DFT results

| crystal | symmetry | system | method | volume [Å³ per atom] | experiment |
|---|---|---|---|---|---|
| cubic perovskite SrIrO3 | Pm-3m | - | DFT (r2SCAN) | 12.4 | - |
| KGeCl3 | R3c | - | DFT (r2SCAN) | 31.7 | - |
| KInW2O8 | P-3m1 | - | DFT (r2SCAN) | 17.8 | KInW2O8 (P-3c1): volume 17.56 Å³/atom (diffraction) |
| SrU2O7 | R-3m | - | DFT (r2SCAN) | 13.4 | - |
| LiCr2WO6 | R3 | - | DFT (r2SCAN) | 10.0 | - |
| Be2AlTe2Cl3 | C2 | - | r2SCAN+rVV10 | 25.1 | - |
| Lu2ScNiC4 | Immm | - | DFT (r2SCAN) | 12.0 | - |
| K3VTe2S2 | Fmm2 | - | r2SCAN+rVV10 | 32.7 | - |
| BaSrTi2O6 | Cm | - | DFT (r2SCAN) | 12.5 | - |
| Y2Pt2O7 | Fd-3m | - | DFT (r2SCAN) | 12.0 | - |
| CeRhPt4Si | P4/mmm | - | DFT (PBEsol) | 16.2 | - |
| Be3WN4 | Pmn21 | - | DFT (r2SCAN) | 8.9 | - |
| CsBr2Cl | P2/m | - | r2SCAN+rVV10 | 36.3 | - |
| LiIO3 | Pna21 | - | DFT (r2SCAN) | 14.2 | volume 14.56 Å³/atom (diffraction) |
| lithium niobite (LiNbO2) | - | - | DFT (r2SCAN) | 9.5 | volume 9.66 Å³/atom (diffraction) |
| NiSi4 | R-3m | NM calculation | DFT (r2SCAN) | 15.4 | - |